DFT results

ordered Hf0.75Zr0.25PI [P3m1]; PBE+D3(BJ); direction-averaged optical dielectric constant 11.60; n_avg (long-wavelength limit, mean over directions) 3.405
Ga2SeS, sheet; PBEsol; cell length a 3.680 Å; out-of-plane distance between the outermost atoms 4.710 Å
CsKNaScF6 [Pmmm]; PET-MAD-S 1.6 (machine-learned potential); Hill shear modulus 25.37 GPa; VRH-averaged elastic modulus E 63.23 GPa; highest Γ-point phonon frequency of the simulation cell 521.9 cm-1; Poisson's ratio (Hill) 0.246; longitudinal sound velocity v_l (polycrystalline) 4.556 km/s; polycrystalline shear wave velocity 2.645 km/s
dicalcium cuprate, (001) film, thickness ≈ 12 Å, Mg substituted for the outermost Ca; PBEsol; workfunction 4.02 eV
hafnium oxide [P42/nmc], (1 0 0) face, 10.7 Å slab; MACE-MPA-0 (machine-learned potential); surface energy per unit area 1.01 J m⁻²
ordered Ga0.5Al0.5Sb0.5As0.5 [R3m], (11-20) face, 4.2 Å slab; r2SCAN; average nearest-neighbor distance ⟨d_NN⟩ 2.453 Å; height difference between the highest and lowest nuclei in the film 2.888 Å; smallest interatomic separation 2.392 Å
PdBiSb [P-1]; PBE; density of states N(E) averaged over approximately E_F ± 0.2 eV 0.416 states/eV per atom
GeSb2Se2Te2 [R3m], sheet, thickness 1 layer; optB88-vdW (remark: doubtful); EA 4.84 eV
Ti2SiGe [C2/m], (010) surface, 7.3 Å film; PBEsol; density of states N(E) averaged over approximately E_F ± 0.2 eV 0.889 states/eV per atom
ordered Sn0.5Ge0.5O2 [I41/a], (0 0 1) face, 8.0 Å slab; CHGNet 0.3.0 (machine-learned potential); surface energy per unit area 0.34 J m⁻²
WTe2, sheet; PBEsol; average in-plane Young's modulus of the sheet 95.59 N/m
SrAu5 [P6/mmm], neutral Au vacancy (8-fold site), 36-atom cell, Au-rich; PBEsol; defect formation energy 0.92 eV
Ti3CN2 [Immm], (0 0 1) face, 18.0 Å slab; PBE (remark: doubtful: it includes the strain energy of another functional's geometry); surface energy per unit area 2.61 J m⁻²
silica [Fddd], neutral interstitial H atom (H_i), simulation box of 36 atoms; r2SCAN (remark: doubtful: the cells may differ in a second way, such as a distortion that only some of them made, so their differences needn't come from the stated change); largest atomic shift in the host crystal 0.317 Å
1T-tin disulfide, sheet, 3-layer slab; r²SCAN+D3(BJ); ionization potential 6.99 eV [measured: SnS2 (P-3m1): ionisation energy = 6.44 eV (single crystal, 300 K, slight surface contamination, possible band bending, XPS)]
Sn3SeS5 [R3], sheet, thickness 1 layer; LDA (remark: doubtful); ionization potential 6.73 eV
ZrSnTe [P4/nmm], neutral Te-on-Zr antisite (Te_Zr), simulation box of 24 atoms; LDA; mean radial displacement of the defect's first coordination shell (positive outward) 0.099 Å; largest atomic shift in the host crystal 0.156 Å
ordered Sn0.25Si0.75 [R3m], (11-20) face, 6.0 Å film with H-terminated surfaces; HSE06@PBE; calculated smallest direct gap 2.077 eV
BaSnZr2O6 [Pmm2]; PBEsol; volume per atom 14.6 A^3/atom
PbHgS2 [R3m], (11-20) surface, 4.1 Å film; LAK; calculated band gap E_g 2.31 eV
GaAl5N6 [Cm], C substituting for N (site 2 of 6), 1 in 18; SevenNet-l3i5 (machine-learned potential); energy of substitution 4.11 eV
zabuyelite (lithium carbonate); PET-OMat-S (machine-learned potential); volume per atom 10.1 A^3/atom [measured: volume = 9.74 Å³/atom (diffraction)]
TaNbCN [P3m1], neutral interstitial O atom (O_i), simulation box of 36 atoms; r2SCAN; density of states N(E) averaged over approximately E_F ± 0.4 eV 0.443 states/eV per atom
ScYO3 [R3c]; LDA; volume per atom 12.3 A^3/atom